Calculated properties

Q: What does HISS give for Re3N (space group P-6m2)?
A: The V/N is 12 Å³/atom.

Task: estimate the PET-MAD-S 1.6 (machine-learned potential) result for AlZn3P2 (space group C2/m).
Answer: V/N 16 Å³/atom

In experiments on La2TiO5 (Pnma), the volume is 15.46 Å³/atom (293 K, diffraction).
Task: estimate the r²SCAN+rVV10 result for La2TiO5 (space group Cmcm).
Answer: V/N 16 Å³/atom

Q: What does HSE12 give for RuCuP (space group F-43m)?
A: The V/N is 13 Å³/atom.